Ag6AsPS6 (space group R3, #146), +1.2% uniaxial deformation along [0001] by r2SCAN → length of lattice vector a 10.55 Å, cell parameter along the c axis 9.358 Å, theoretical density 5.219 g/cc, average nearest-neighbor distance ⟨d_NN⟩ 2.307 Å, shortest As–neighbor distance in the first coordination shell 2.282 Å, maximum distance from As to its first-shell neighbors 2.282 Å
TiMo2NiGe8 (space group Pm, #6) by PBEsol → density of electronic states g(E) within roughly 0.4 eV on either side of the Fermi level 0.368 states/eV per atom
barium copper tin selenide (BaCu2SnSe4) (space group Ama2, #40), (100)-plane biaxial strain: -1.6% by PBE (remark: doubtful) → mean in-plane stress σ_∥ (positive = tensile) -0.815 GPa
rock-salt HfC (space group Fm-3m) by PBEsol (remark: doubtful) → mean atomic volume 12.2 Å3/atom
layered lithium nickel dioxide by PBE → density of electronic states g(E) within roughly 0.2 eV on either side of the Fermi level 0.592 states/eV per atom, Fermi-surface average of v_F 1.638 10⁵ m/s, spin polarisation of the electronic states near the Fermi level 100 %, maximum spin magnetic moment on a single atom 0.789 μ_B
ordered Hf0.2Zr0.8S2 (space group I4/m, #87) by SevenNet-0 (machine-learned potential) → elastic stiffness coefficient c44 16.28 GPa
Hf3V2CN4 (space group R3m) by PET-OMat-S (machine-learned potential) → mean atomic volume 10.8 Å3/atom
hafnium disilicide (HfSi2) (space group I4/mmm, #139) by r2SCAN → theoretical density 8.163 g/cc, average nearest-neighbor distance ⟨d_NN⟩ 2.669 Å, length of lattice vector a 3.253 Å, cell parameter along the c axis 9.023 Å, closest interatomic contact involving hafnium 2.841 Å [observed: HfSi2 (Cmcm): density 7.98 g/cm³ (theoretical density)]
ordered Sc0.75Al0.25N (space group Pmmm, #47) by PBEsol → G_H 164.2 GPa, VRH-averaged elastic modulus E 394.4 GPa, Poisson's ratio ν_H in the Hill approximation 0.201, speed of sound (longitudinal, polycrystalline) 10.10 km/s, transverse acoustic velocity v_T in polycrystalline form 6.178 km/s
ZnAl6SiN8 (space group Pm, #6), (010)-plane biaxial strain: -1.5% by HSE06@PBE → calculated direct gap E_g,dir 5.304 eV
EuCu4Ga2 (space group I4/mcm, #140) by PBE+U → net magnetization 1.02 Bohr magnetons per atom
ordered In0.5Al0.5P (space group P3m1, #156), under biaxial strain of +2% in the (11-20) plane, other dimensions fixed by PBE0@PBE → calculated direct gap E_g,dir 2.682 eV [observed: In0.5Al0.5P (zincblende random alloy, F-43m): smallest direct gap 2.6 eV (film, low-temperature optical absorption)]
PdCo5 (space group P-6m2, #187) by EAM (force field) → mean atomic volume 11.9 Å3/atom
Sr2RuNbO6 (space group P4/mmm), +1.6% biaxial strain in the (110) plane, other dimensions held by PBE → density of electronic states g(E) within roughly 0.2 eV on either side of the Fermi level 0.245 states/eV per atom, spin polarisation of the electronic states near the Fermi level -47.16 %, maximum spin magnetic moment on a single atom 0.907 μ_B, total energy per atom referenced to zero strain 7.289 meV/atom, mean in-plane stress σ_∥ (positive = tensile) 5.735 GPa
Mg2SnSe3 (space group Immm, #71) by r2SCAN → bulk modulus B 60 GPa
NbSiC2 (space group P3m1) by PET-MAD-S 1.6 (machine-learned potential) → bulk modulus B 198 GPa
YAl3N4 (space group P3m1, #156) by PBEsol → theoretical density 3.873 g/cc, average nearest-neighbor distance ⟨d_NN⟩ 1.929 Å, length of lattice vector a 3.250 Å, cell parameter along the c axis 10.59 Å, avg. NN distance at the Y site (4 neighbors) 2.167 Å
Sc4O3Se3 (space group P2/m, #10), constrained to the Sc4O3S3 lattice by PBE → density of electronic states g(E) within roughly 0.2 eV on either side of the Fermi level 0.248 states/eV per atom
Ga2Al2NP3 (space group Cm, #8) by PBE → hole effective mass m_h* harmonically averaged over directions 0.319 m0, relative energy E_rel (reference: C2 ordering) 0.556 meV/atom
ZnCdSSe (space group Pm), +1% uniaxial strain along [010] by r2SCAN → electron effective mass m* 0.14 m0
Pb3HgTaP4 (space group P-43m, #215), P = 8 GPa by WC → density of electronic states g(E) within roughly 0.2 eV on either side of the Fermi level 0.427 states/eV per atom
Ga6InSb7 (space group R3m) by PET-MAD-S 1.6 (machine-learned potential) → elastic stiffness coefficient c44 23.60 GPa
titanium orthosilicate (TiSiO4) (space group Pmn2_1, #31) by PBEsol → mean atomic volume 9.1 Å3/atom
GaB3N3P (space group Pmm2, #25) by PET-OMat-S+D3(BJ) (machine-learned potential) → mean atomic volume 11.3 Å3/atom